Calculated properties

Formula, Symmetry, System, Theory, Remark, Result, experimental value
triclinic ordered BeI1.25Br0.75, P1, -1.5% biaxial strain in the (001) plane, r2SCAN+D3(BJ), -, calculated band gap Eg 4.72 eV, -
orthorhombic CdSiO3, Imm2, -, r²SCAN, -, mean atomic volume 9.7 A^3/atom, "CdSiO3 (P21/c): volume = 12.62 Å³/atom (293 K, diffraction)"
NaTl-type LiCd, Fd-3m, -, GGA-PBE, -, a-axis lattice constant 6.718 Å; ρ_calc 5.230 g/cm^3; average distance from each atom to its closest neighbor 2.909 Å, a = 6.7 Å (γ cF16)
trigonal Pb2CdS3, P-3m1, -, GGA-PBE, -, directionally averaged hole effective mass (harmonic mean) 0.489 m₀; modulus of rigidity (Hill average) 22.34 GPa; Hill-averaged Young's modulus 59.46 GPa; c11 85.35 GPa; c12 46.90 GPa, -
rhombohedral ordered In0.5Ga0.5AlO3, R3, +0.5% biaxial strain in the (0001) plane, GGA-PBE, -, a-axis lattice constant 5.095 Å; cell length c 13.45 Å; ρ_calc 5.512 g/cm^3; average distance from each atom to its closest neighbor 1.932 Å; smallest first-neighbour distance of aluminum 1.893 Å; distance from Al to its farthest first-shell neighbor 2.017 Å, -
tetragonal Re2Zn, I4/mmm, -, GGA-PBE, without LO-TO splitting, highest phonon wavenumber at q = 0 (without LO–TO splitting) 222 1/cm, -
rhombohedral LaYAl2O6, R32, -1.2% biaxial strain in the (0001) plane, PET-OMat-S (machine-learned potential), -, "energy relative to the unstrained structure 4.343 meV atom⁻¹; average in-plane normal stress (+ tensile, − compressive) -5.485 GPa", -
SrCo2ZrO6, P4/mmm, at 6 GPa, GGA-PBEsol, -, ΔV/V0 -2.540 %, -
HfSSe, P21/m, -1.6% uniaxial strain along [001], GW (G0W0 from PBE), -, calculated minimum vertical band gap 1.380 eV, -
monoclinic PtNi3GeSi3, Pm, at 9 GPa, GGA-PBE, -, calculated band gap Eg 0.00 eV, -
rhombohedral PbCdSeTe, R3m, -, r²SCAN, -, lowest optical-branch frequency at the BZ center (negative for an imaginary mode) 44.98 1/cm, -
hexagonal close-packed Ni, -, -0.8% uniaxial strain along [1-100], GGA-PBEsol, -, net magnetic moment μ 0.64 μ_B/atom, "unstrained Ni (fcc, Fm-3m): saturation moment per atom = 0.616 μB (ground state, T = 0)"
trigonal ordered Ti0.5Zr0.5S2, P-3m1, on the lattice of HfZrS4, HSE, -, calculated minimum vertical band gap 1.173 eV, -
tetragonal GeSb2Te4, I-4m2, -, GGA-PBEsol, -, mean atomic volume 30.7 A^3/atom, -
Zn2InAl3O8, R-3m, +2.4% shear strain between [1-100] and [0001], MACE-MPA-0 (machine-learned potential), -, energy relative to the unstrained structure 1.390 meV atom⁻¹; shear stress component 1.744 GPa, -
cubic KMgLaTeO6, F-43m, -, PET-OMAD-S+D3(BJ) (machine-learned potential), without LO-TO splitting, highest phonon wavenumber at q = 0 (without LO–TO splitting) 810 1/cm, -